Simulation summary

Formula & Symmetry & expt. & Method & Result \\
\hline
AgI & Pc, No. 7 & - & r2SCAN+D4, averaged at 300 K & mean hole mass 0.73 mₑ \\
Cs2Mo2O7 & Cmce, No. 64 & Cs2Mo2O7 (alpha, monoclinic, P21/c): formation enthalpy = -2302 kJ/mol (powder, 298.15 K, solution calorimetry) & DFT-r2SCAN & energy of formation -2.2 eV/atom \\
TmAgSn & P-62m, No. 189 & - & PBEsol, harmonic & mean force constant of Sn by PBEsol 135 N/m \\
alpha-B2O3 & P3_121, No. 152 & density = 2.56 g/cm³ (B2O3-I (hexagonal)), cohesive energy = 6.4718 eV per atom (hexagonal, 0 K) & r2SCAN+rVV10 & density 2.61 g/cm³; energy above competing phases -1860 meV/atom; cohesive energy 6.81 eV/atom \\
LuAu2 & I4/mmm, No. 139 & - & anisotropic Eliashberg theory in PBEsol & superconducting temperature by anisotropic Eliashberg theory 0.0 K \\
LaGaWO6 & P312, No. 149 & - & DFT-r2SCAN & net moment 0.0 μB/atom \\
K2AuAs & Cmcm, No. 63 & - & DFT-r2SCAN & energy of formation -0.6 eV/atom \\
Th2(CN2)N2 & Cmce, No. 64 & - & DFT-PBEsol & electronic permittivity 6.75; lowest optical vibration at Γ 92 cm⁻¹; highest vibration at Γ, with the longitudinal shift 2020 cm⁻¹; mean frequency of the polar vibrations 178 cm⁻¹ \\
Lu2Au3Hg & P4mm, No. 99 & - & DFT-PBEsol & logarithmic mean energy of the phonons that couple 9.1 meV; product of λ and the phonons' mean square energy 25 meV² \\
SrCu2Al & R-3m, No. 166 & - & DFT-r2SCAN & share of sunlight that a flat surface absorbs 33 %; plasmonic quality −ε1/ε2 at 555 nm 1.05; reflectance at 555 nm 63 %; transmittance of daylight through a film 10 nm thick 49 %; contrast of the reflectance between polarisations at 555 nm 39 points; ratio of the second-greatest to the greatest of the three principal plasma energies 1 \\
SrGa2GeO6 & C2/m, No. 12 & - & r2SCAN, averaged at 300 K & mean hole mass 3.43 mₑ \\
CaNd3ON3 & P4/mmm, No. 123 & - & the Hubbard-I limit (on PBEsol, with multiplets scaled to measurement) & f ion's valence in the Hubbard-I limit 3; energy to bring an electron from the filled bands into the f shell, in the Hubbard-I limit 4.3 eV \\
Mg3TaON3 & Cm, No. 8 & - & DFT-HSE06 & theoretical band gap 2.0 eV \\
CdInBr3 & Pnma, No. 62 & - & r2SCAN+rVV10 & density 5.27 g/cm³; energy above competing phases -1 meV/atom; cohesive energy 2.61 eV/atom \\
CuAlAsI & R3m, No. 160 & - & a calculation of effective masses (r2SCAN on HSE06's structure, without spin-orbit coupling) & mean hole mass 0.77 mₑ; density-of-states mass of the electrons 0.16 mₑ; electron mass in the lightest direction 0.15 mₑ; electron mass in the heaviest direction 0.21 mₑ; electrons' distance to the next band at their edge 1.21 eV; density-of-states mass of the holes 3.33 mₑ \\
Ge2SiO4(BO3) & P1, No. 1 & - & r2SCAN+rVV10 & theoretical least direct gap 4.26 eV \\